Q: What does GGA-PBE give for MgZnO2 [P3m1] (+1% biaxial strain in the (0001) plane)?
A: The out-of-plane strain ε⊥ for the (0001) orientation is -1.062 %.

Q: What does HSE give for Al3PAs2 [P3m1] ((0001) plane strained biaxially by +2.4%, remaining dimensions unchanged)?
A: The theoretical direct gap Eg,dir is 2.579 eV.

Task: estimate the GGA-PBEsol result for magnesium monosulfide [P6_3mc].
Answer: static dielectric constant ε0 7
As measured, MgS (rock salt, Fm-3m) has a static permittivity of 11.

Task: estimate the GGA-PBEsol result for Sc3In2AlN6 [C2/m] ((001)-plane biaxial strain: -2.4%).
Answer: effective mass of electrons 0.48 m_e

Q: What does AM05 give for HfSiC2 [P3m1] (+1% uniaxial strain along [0001])?
A: The hole conductivity effective mass (directional harmonic mean) is 0.748 m_e, the E_strain is 0.582 meV/atom and the σ_uniaxial (tensile > 0) is 1.502 GPa.

Task: estimate the DFT-LDA result for CsMn2P2 [I4/mmm] ((001)-plane biaxial strain: -0.8%).
Answer: cell volume per atom 20 Å3/atom
Experimentally, unstrained CsMn2P2 (I4/mmm) has a volume of 23.87 Å³/atom (diffraction).

Q: What does r2SCANh give for GaY3N4 [P-43m]?
A: The theoretical direct gap Eg,dir is 1.456 eV.

Q: What does r²SCAN give for scandium orthotantalate [Pc] ((010) plane strained biaxially by +2%, remaining dimensions unchanged)?
A: The mean distance to the closest neighbouring atom is 1.988 Å, the shortest Sc–X distance (X in the first shell) is 2.100 Å and the longest Sc bond length in the first coordination shell is 2.317 Å.

Task: estimate the r²SCAN result for nickel.
Answer: elastic tensor component C12 174.2 GPa, elastic tensor component C44 146.0 GPa, largest atomic spin magnetic moment 0.747 Bohr magnetons, Poisson's ratio (Voigt–Reuss–Hill average) 0.289, polycrystalline longitudinal sound velocity 6.261 km s⁻¹ and aggregate shear-wave velocity VS 3.408 km s⁻¹
When it is measured, the C12 is 147.3 GPa (fcc), the C44 is 125 GPa (single crystal, 300 K), the ordered moment is 0.62 μB (for Ni, neutron scattering), the Poisson's ratio is 0.31 (polycrystal, 295 K), the longitudinal speed of sound is 5.63 km/s (293 K, isotropic solid) and the transverse speed of sound is 3 km/s (isotropic).

Task: estimate the r²SCAN result for zirconium disilicide [I4/mmm].
Answer: cell volume per atom 16 Å3/atom
Experimentally, ZrSi2 (Cmcm) has a volume of 16.71 Å³/atom (diffraction).

Q: What does SevenNet-l3i5 (machine-learned potential) give for KInSe2 [P-4m2]?
A: The heat of formation is -0.8 eV/atom.

Q: What does GGA-PBE give for B20 nickel monosilicide [P2_13] ((001)-plane biaxial strain: +1%)?
A: The theoretical electronic band gap is 0.0 eV.
Experimentally, unstrained NiSi (Pnma) has a band gap of 0 eV (metallic, no gap).

Task: estimate the HSE06@PBE result for HgZnS2 [P3m1] ((11-20)-plane biaxial strain: +2%).
Answer: theoretical electronic band gap 1.3 eV

Task: estimate the GGA-PBE result for HfMoTi2O8 [Cmm2].
Answer: heat of formation -2.8 eV/atom

Q: What does MACE-MPA-0+D3(BJ) (machine-learned potential) give for Ga3AlAs4 [P3m1] (under uniaxial strain of +1.5% in the [0001] direction)?
A: The cell volume per atom is 23 Å3/atom.

Q: What does PW91 give for InCoO3 [P6_3/mmc]?
A: The DOS within ~0.2 eV of EF is 0.621 states/eV per atom, the spin polarization around the Fermi energy is -80.67 % and the largest atomic spin magnetic moment is 1.474 Bohr magnetons.

Q: What does HSE give for half-Heusler TiCoAs (pressurized to 5 GPa)?
A: The theoretical direct gap Eg,dir is 2.996 eV.

Task: estimate the PET-OMAD-S (machine-learned potential) result for CdHgTe2 [P3m1] (uniaxial [1-100] strain of +2.4%, laterally clamped).
Answer: E_strain 3.470 meV/atom and σ_uniaxial (tensile > 0) 1.334 GPa

Task: estimate the PET-OMat-S (machine-learned potential) result for Cr2WMoN4 [Cm] ((100)-plane biaxial strain: -1.2%).
Answer: cell volume per atom 9 Å3/atom

Task: estimate the GGA-PBEsol result for NdFeS3 [Pm-3m].
Answer: cell volume per atom 18 Å3/atom

Task: estimate the PBEsol0 result for Sr2HfSnO6 [I4/m].
Answer: theoretical electronic band gap 6.2 eV

Task: estimate the PET-MAD-S 1.6 (machine-learned potential) result for an ultrathin sheet of BeSiCTe.
Answer: heat of formation 0.6 eV/atom

Q: What does r²SCAN give for KNaFeF4 [Fmm2]?
A: The largest atomic spin magnetic moment is 3.357 Bohr magnetons.

Task: estimate the r²SCAN result for AgCu2Ga [P4/mmm] ((001)-plane biaxial strain: +1%).
Answer: cell volume per atom 14 Å3/atom

Q: What does SevenNet-0 (machine-learned potential) give for sodium tetrafluoroscandate [R-3m]?
A: The elastic tensor component C44 is 33.43 GPa, the Poisson's ratio (Voigt–Reuss–Hill average) is 0.300, the polycrystalline longitudinal sound velocity is 5.593 km s⁻¹, the aggregate shear-wave velocity VS is 2.988 km s⁻¹ and the θD from elastic constants is 426.0 K.

Q: What does GGA-PBE give for PbVO4 [I4_1/amd] (remark: doubtful)?
A: The DOS within ~0.4 eV of EF is 0.316 states/eV per atom.

Q: What does LAK give for LaBi2FeO6 [R3] (pressurized to 10 GPa)?
A: The magnetic moment is 0.5 Bohr magnetons per atom.

Task: estimate the DFT-LDA result for CCOC [I4/mmm] ((001)-plane biaxial strain: -1%).
Answer: lattice parameter a 3.745 Å, c 14.66 Å, crystal density 3.983 g/cm^3, mean distance to the closest neighbouring atom 2.268 Å, shortest Cu–X distance (X in the first shell) 1.872 Å and longest Cu bond length in the first coordination shell 1.872 Å
Experimentally, unstrained Ca2CuO2Cl2 (I4/mmm) has a = 3.868, c = 15.032 Å (single crystal, 293 K, single-crystal X-ray diffraction).

Task: estimate the GGA-PBEsol result for Y6ScAlN8 [C2/m].
Answer: cell volume per atom 13 Å3/atom

Q: What does HSE give for Si2GeSn [P-4m2] (-2.4% biaxial strain in the (001) plane)?
A: The theoretical electronic band gap is 0.7 eV.

Task: estimate the GGA-PBEsol result for CdMnS2 [Cm].
Answer: hole conductivity effective mass (directional harmonic mean) 0.262 m_e and largest atomic spin magnetic moment 4.267 Bohr magnetons

Q: What does DFT-LDA give for MnFe3Ge8 [C222] (under uniaxial strain of -1% in the [010] direction)?
A: The DOS within ~0.4 eV of EF is 0.601 states/eV per atom, the spin polarization around the Fermi energy is -21.63 %, the largest atomic spin magnetic moment is 1.125 Bohr magnetons, the E_strain is 1.114 meV/atom and the σ_uniaxial (tensile > 0) is -2.605 GPa.